Computed values

When Mg0.5Zn0.5O (alloy) is measured, the band gap is 4.5 eV (film). GW (G0W0@LDA) gives MgZnO2 (magnesium zinc oxide) [P3m1, No. 156] (uniaxial strain ∥ [1-100]: -1%) a calculated energy band gap of 3.63 eV. LDA gives intermetallic AgIn2Sn2 [I4/mmm, No. 139] (+2% [110] uniaxial strain, lateral dimensions fixed) a calculated energy band gap of 0.00 eV. MACE-MPA-0 (machine-learned potential) predicts that CoVO4 [Cmmm] (remark: without LO-TO splitting) has a highest Γ-point phonon frequency of 620 1/cm. GFN1-xTB (tight binding) predicts that B4NPAs2 [R3m, No. 160] has a cell volume per atom of 11.1 A^3/atom. r2SCAN predicts that SrPtSb (strontium platinum antimonide) [P-6m2, No. 187] (lattice parameters set to BaPtSb values) has a calculated energy band gap of 0.00 eV. PBE+D3(BJ) gives SbF4I [P4/nmm] a near-Fermi-level density of states (DOS, window half-width ≈ 0.4 eV) of 0.312 states/eV per atom. r2SCAN gives Ba2Ti2Se3Te3 [P-6m2, No. 187] (lattice parameters set to Ba2Zr2Se3Te3 values) a near-Fermi-level density of states (DOS, window half-width ≈ 0.2 eV) of 0.381 states/eV per atom. PBE+D3(BJ) gives TaWS2Se2 [P3m1, No. 156] an enthalpy of formation of -0.86 eV atom⁻¹. PBE predicts that a sheet of ZrSnSe4 (+2.4% uniaxial strain in its plane, at right angles to a shortest lattice vector) has a unit-cell parameter a of 3.762 Å, a unit-cell parameter b of 6.938 Å, a mean nearest-neighbour distance of 2.713 Å, a thickness excluding van der Waals radii of 3.182 Å, a shortest Sn–neighbor distance in the first coordination shell of 2.725 Å and a longest center-to-vertex distance in the Sn coordination polyhedron of 2.847 Å. HSE06@PBE gives HfSn2S6 (hafnium tin sulfide) [C2/m, No. 12] (at 4.5 GPa) a calculated minimum vertical band gap of 1.477 eV. Experiment gives ZrSiO4 (I41/amd) a volume of 10.99 Å³/atom (diffraction). rigid-ion Morse (force field) predicts that ZrSiO4 [P-3m1, No. 164] has a cell volume per atom of 23.9 A^3/atom. As measured, BiCrO3 (C2/c) at ambient pressure has a volume of 11.79 Å³/atom (130 K, diffraction). LDA predicts that BiCrO3 (bismuth chromium oxide) [P4mm, No. 99] (at 6 GPa) has a cell volume per atom of 11.1 A^3/atom. In the lab, unstrained GaAs (F-43m) shows a hole mass of 0.5 m_e (298 K). GLLB-SC predicts that zinc-blende GaAs [F-43m] (-2.4% biaxial strain in the (001) plane) has a directional harmonic mean hole mass ⟨1/m_h*⟩⁻¹ of 0.085 m_e. LDA gives SnGe7 (tin germanide) [Amm2, No. 38] a cell volume per atom of 25.6 A^3/atom. PBEsol gives TaW2MoP4 [Cm] (-0.8% biaxial strain in the (001) plane) a longest center-to-vertex distance in the W coordination polyhedron of 2.473 Å and a perpendicular strain ε_⊥ along the (001) normal of 0.593 %. PBEsol predicts that NaLiNb2O6 (sodium lithium niobium oxide) [R3, No. 146] (-2% (11-20) biaxial strain) has a calculated energy band gap of 3.06 eV. PBE predicts that Cd2ZnSeTe2 [Imm2, No. 44] (strained +4.5% in shear between [010] and [001]) has a directional harmonic mean hole mass ⟨1/m_h*⟩⁻¹ of 0.183 m_e, an E(ε) − E(0) of 3.704 meV/atom and a shear component of the stress tensor of 0.847 GPa. PBE gives Al2NP [P3m1, No. 156] (remark: doubtful) an elastic modulus C44 of 49.29 GPa, a Poisson's ratio (Voigt–Reuss–Hill average) of 0.292, an empirical Vickers hardness estimate of 8.122 GPa, an aggregate compressional wave velocity V_P of 8.251 km s⁻¹, a transverse acoustic velocity v_T in polycrystalline form of 4.471 km s⁻¹ and a Θ_D (elastic) of 598.8 K. PBE predicts that intermetallic Ag2InSn [Cmmm, No. 65] has an average Fermi velocity of 11.10 10⁵ m/s, a VRH shear modulus G of 5.89 GPa, a VRH-averaged elastic modulus E of 17.16 GPa, a Poisson's ratio (Voigt–Reuss–Hill average) of 0.456, an aggregate compressional wave velocity V_P of 2.909 km s⁻¹ and a transverse acoustic velocity v_T in polycrystalline form of 0.830 km s⁻¹. In experiments on Ba2ZnS3 (Pnma), the volume is 26.74 Å³/atom (diffraction). SevenNet-0 (machine-learned potential) predicts that Ba2ZnS3 (barium zinc sulfide) [P-6, No. 174] has a cell volume per atom of 37.7 A^3/atom. LDA gives InAlO3 (indium aluminum oxide) [R32, No. 155] an enthalpy of formation of -2.51 eV atom⁻¹. PBEsol gives CoZn2O3 (cobalt zinc oxide) [Cmc21, No. 36] (non-spin-polarized) (remark: doubtful: it includes the strain energy of another functional's geometry) a ΔE vs. the FM-initialized calculation of 460.0 meV per Co atom. PET-OMat-S (machine-learned potential) gives CdZn3S4 (cadmium zinc sulfide) [P3m1, No. 156] a cell volume per atom of 21.6 A^3/atom. r2SCAN gives Sc3Ga2N5 (scandium gallium nitride) [I4/mmm, No. 139] a calculated minimum vertical band gap of 0.873 eV. HSE06 predicts that AlBSb2 [Pmma, No. 51] (at 6 GPa) has a calculated energy band gap of 0.00 eV. GFN1-xTB (tight binding) predicts that NbWMo2S8 [P3m1] has a near-Fermi-level density of states (DOS, window half-width ≈ 0.4 eV) of 0.235 states/eV per atom, a VRH shear modulus G of 22.62 GPa, a VRH-averaged elastic modulus E of 59.82 GPa, an elastic modulus C11 of 154.6 GPa, an elastic modulus C12 of 40.48 GPa and an elastic modulus C13 of 13.00 GPa. PBEsol gives half-Heusler TiCoSb (-3% (111) biaxial strain) a total (electronic + ionic) dielectric constant of 29.3. PBEsol predicts that In3GaAl2P6 (indium gallium aluminum phosphide) [P3m1, No. 156] (strained +2.25% in shear between [11-20] and [0001]) has an electron effective mass m* of 0.13 m_e. r2SCAN predicts that ZrMoIr2Si2 (zirconium molybdenum iridium silicide) [Pmc21, No. 26] (at 8 GPa) has a cell volume per atom of 14.6 A^3/atom. PBEsol predicts that Zr4HfN5 (zirconium hafnium nitride) [R-3m, No. 166] has a calculated energy band gap of 0.00 eV. PBE predicts that CdZnS2 (cadmium zinc sulfide) [P-4m2, No. 115] (ordered P222 structure) has a relative energy vs. P-4m2 ordering of 0.002 meV/atom. PBEsol gives FeCo [P-6m2] (on the lattice of TiCo) a mean nearest-neighbour distance of 2.486 Å and a mean distance between the iron site and the 6 closest atoms of 2.486 Å.